Simulation summary

formula  symmetry  case  theory  remark  highest optical phonon frequency at Γ [cm-1]  observed
Ga7Sb5As2  R3m, No. 160  -  GGA-PBEsol  without LO-TO splitting  251  -
NbSi2  Cmcm  -  r2SCAN meta-GGA  without LO-TO splitting  448  -
NbRuIrCo  Pmmm, No. 47  +1.6% (001) biaxial strain  MACE-MPA-0 (machine-learned potential)  without LO-TO splitting  189  -
Ba2Li3Ge  R-3m, No. 166  -  r2SCAN meta-GGA  doubtful: it relaxed to a cell whose proportions differ from the given one's by over 8%; without LO-TO splitting  334  -
In4AlGaN4Sb2  P1, No. 1  -  GGA-PBEsol  without LO-TO splitting  698  -
AlRuGa  Pmmm  -  SOGGA  without LO-TO splitting  390  -
Ti2RhPtGa2  P-6m2, No. 187  +2.4% (0001) biaxial strain, out-of-plane dimension fixed  SevenNet-l3i5 (machine-learned potential)  without LO-TO splitting  205  -
BaCaAg2As2  P-3m1, No. 164  +1% (11-20) biaxial strain  r2SCAN meta-GGA  without LO-TO splitting  196  -
CdPbSe2  Pmc21, No. 26  -  SG4  without LO-TO splitting  191  -
CsRbSb2F8  C2, No. 5  -  r2SCAN meta-GGA  without LO-TO splitting  571  -
Pd5AgS  P4/mmm, No. 123  -  PET-OMat-S (machine-learned potential)  without LO-TO splitting  251  -
Cu2GeSSe2  Cmc21, No. 36  +2.4% (010) biaxial strain, out-of-plane dimension fixed  r2SCAN meta-GGA  without LO-TO splitting  304  -
Pb2ZnSSe2  P3m1, No. 156  -  GGA-PBEsol  without LO-TO splitting  290  -
ZrSi2C3  Imm2, No. 44  +3% axial strain in the [010] direction  HSE06 hybrid DFT  without LO-TO splitting  813  -
SrRuO4F  C2/m  -  GGA-PBEsol  without LO-TO splitting  921  -
Zr4AuCu  I422, No. 97  -  GGA-PBEsol  without LO-TO splitting  247  -
B5P3Sb2  R3m, No. 160  +2% (0001) biaxial strain  SevenNet-0+D3(BJ) (machine-learned potential)  without LO-TO splitting  717  -
Ta3AlC2  P63/mmc  +1.5% uniaxial strain along [0001]  GGA-PBEsol  without LO-TO splitting  702  -
SO2  P1, No. 1  under 0.5 GPa pressure  PET-MAD-S 1.6+D3(BJ) (machine-learned potential)  without LO-TO splitting  1308  SO2 (Aea2) at ambient pressure: highest zone-centre phonon = 1322 cm⁻¹ (infrared absorption)
Mg2SnZnO4  Pmm2, No. 25  -  r2SCAN meta-GGA  without LO-TO splitting  558  -
LaNi2P2  I4/mmm, No. 139  -  BEEF-vdW  without LO-TO splitting  309  -
Zn2Ga3AlO8  R-3m, No. 166  +3% (0001) biaxial strain, out-of-plane dimension fixed  GGA-PBEsol  without LO-TO splitting  644  -
MgHgPb2P4  I-4, No. 82  -  PET-OMAD-S (machine-learned potential)  without LO-TO splitting  349  -
Fr2Rb6Te3Se  Fmm2  -  GGA-PBEsol  without LO-TO splitting  94  -
TaPdGe2  P4/nmm, No. 129  -  GGA-PBEsol  without LO-TO splitting  261  -
Co4CuAgAl2  Cmmm  +4.5% biaxial strain in the (001) plane  GGA-PBEsol  without LO-TO splitting  362  -
Fr2KYCl6  Fm-3m, No. 225  -  LDA+SOC  without LO-TO splitting  301  -
Yb2BiTe  R-3m, No. 166  -  SevenNet-l3i5 (machine-learned potential)  without LO-TO splitting  108  -
Pb5Se3Te2  Immm  at 4 GPa  GFN1-xTB (tight binding)  without LO-TO splitting  191  -
VPd  Pmma, No. 51  +1.5% axial strain in the [100] direction  HSE06 hybrid DFT  without LO-TO splitting  229  -
In2Ga2PAs3  P3m1  -  r2SCAN meta-GGA  without LO-TO splitting  330  -
SrCu2In5  C2/m, No. 12  -  r2SCAN meta-GGA  without LO-TO splitting  192  -